The (110) facet of Al₃Co₂Ru (P4/mmm) (slab thickness = 4.1 Å) was studied in HSE12 (remark: doubtful: the cells may be in different spin or electronic states, so their differences needn't come from the stated change), where its density of electronic states g(E) within roughly 0.2 eV on either side of the Fermi level equals 0.235 states/eV per atom.
A (001) film of CuNiTe (~12 Å thick, indexed on the ordered crystal's axes, outermost Cu replaced by Fe) was studied in MS-PBEl, where its density of electronic states g(E) within roughly 0.2 eV on either side of the Fermi level equals 0.555 states/eV per atom, its degree of spin polarisation around E_F equals -14.90 % and its largest local spin magnetic moment μ_spin equals 2.952 μB.
The (100) facet of Au₅Pd₄ (I4/mmm) (slab thickness = 8.5 Å) was studied in PBEsol, where its density of electronic states g(E) within roughly 0.2 eV on either side of the Fermi level equals 0.932 states/eV per atom.
Within r²SCAN, Zr replacing La (site 1 of 2) in SnZnLa (P6₃/mmc) (substituted fraction x = 1/12) is found to have a substitutional energy of 2.14 eV.
Pb replacing Ti in Au₂Ti (I4/mmm) (substituted fraction x = 1/9) was studied in r²SCAN, where its density of electronic states g(E) within roughly 0.4 eV on either side of the Fermi level equals 0.520 states/eV per atom, its degree of spin polarisation around E_F equals 36.08 %, its net spin magnetization integrated over the cell equals 4.379 μB and its largest local spin magnetic moment μ_spin equals 0.590 μB.
The (010) facet of Ga₂HgSe₂ (C2/m) (slab thickness = 7.5 Å) was studied in HSE06, where its calculated minimum direct band gap equals 1.047 eV.
V2RhC (R3m) was studied in PBEsol, where its cell volume per atom equals 11.2 Å3/atom.
Neutral interstitial Zr in ZrSc₄O (P1̄) (36-atom host supercell) was studied in r²SCAN, where its density of electronic states g(E) within roughly 0.4 eV on either side of the Fermi level equals 0.998 states/eV per atom.
Within PBEsol, Sn₂ZnTm (P4/nmm) is found to have a calculated band-gap energy of 0.00 eV.
MnHg₂MgTe₄ (P4̄m2) was studied in BEEF-vdW, where its largest local spin magnetic moment μ_spin equals 4.292 μB.
Within PBEsol, C replacing N (next to 1 In, 3 Sc and 2 Y) in InSc₄YN₆ (Pm) (substituted fraction x = 1/12) (remark: doubtful) is found to have a net spin magnetization integrated over the cell of 0.210 μB and a largest local spin magnetic moment μ_spin of 0.071 μB.
Ta substituting for Ir in NbIr (P4/mmm) (1 in 16) was studied in HSE06 (remark: doubtful), where its substitutional energy equals 1.09 eV.
Cs2Rb2Ag2PAs (Pm) was studied in LDA (remark: doubtful: it includes the strain energy of another functional's geometry), where its mixing energy relative to Cs₄Ag₂PAs and Rb₄Ag₂PAs in the Amm2 structure equals 1.617 meV atom⁻¹.
Within MS1, the (001) surface of YAgS2 (P-421m) (4.1 Å film) is found to have a VBM depth below vacuum of 6.05 eV.
Within HSE06, Si replacing Sn in SnSrO₃ (Imma) (doped with 12.5% silicon) is found to have a calculated widest band gap in the vicinity of the Fermi level of 3.387 eV and a calculated HOMO-LUMO gap of 3.387 eV. Measurements on undoped SnSrO3 (Pnma) find an optical gap of 4.1 eV (roughly, an indirect gap, at an unstated temperature).
Nb replacing Hf (site 4 of 4) in ordered Hf₀.₈₇₅Ti₀.₁₂₅C (C2/m) (substituted fraction x = 1/14) was studied in HSE06, where its density of electronic states g(E) within roughly 0.4 eV on either side of the Fermi level equals 0.110 states/eV per atom.